Simulation summary

* monoclinic Cu6Sn5: r2SCAN meta-GGA mean atomic volume 17.7 Å³/atom [experiment: volume 17.78 Å³/atom (diffraction)]
* ZrNI (space group R-3m): r²SCAN+rVV10 effective mass of electrons 0.84 m_e
* ScInN2 (space group P4/mmm): DFT (PBEsol) effective mass of electrons 0.11 m_e
* Ti3Mo3Si5 (space group Cm): PET-OMat-S (machine-learned potential) (remark: doubtful: it relaxed to a cell whose proportions differ from the given one's by over 8%; without LO-TO splitting) highest phonon wavenumber at q = 0 (without LO–TO splitting) 494 cm⁻¹
* scandium aluminate perovskite (space group Pnma), uniaxial strain ε = -1.5% along [001]: DFT (PBEsol) elastic strain energy 2.203 meV atom⁻¹, σ_uniaxial (tensile > 0) -4.756 GPa
* Na2TaNbO6 (space group P4/mmm): DFT (PBEsol) enthalpy of formation -2.63 eV/atom
* PdNiSi2 (space group P21/m), biaxial ε_∥ = -1%, (001) plane: DFT (PBEsol) mean atomic volume 13.1 Å³/atom
* NbP (niobium phosphide) (space group Fm-3m): DFT (PBE) mean atomic volume 16.3 Å³/atom